Task: estimate the DFT-r2SCAN result for ScAlO3 (P21/m).
Answer: modulus of rigidity (G) 77.8 GPa, modulus of elasticity 201 GPa, Poisson's ratio 0.29, D_calc 3.36 g/cc, hydrostatic bulk modulus 160 GPa and universal elastic anisotropy index 0.55
Measurements on ScAlO3 (Pnma) find a bulk modulus of 218 GPa (isothermal equation of state from diffraction to 5.2 GPa). Measurements on ScAlO3 (perovskite, Pnma) find a shear modulus of 140 GPa (isotropic aggregate value) and a density of 4.28 g/cm³.

Task: estimate the DFT-r2SCAN result for NaLiNb2Te4 (P-3m1).
Answer: computed minimum direct band gap 0.97 eV and computed fundamental gap including spin–orbit effects 0.58 eV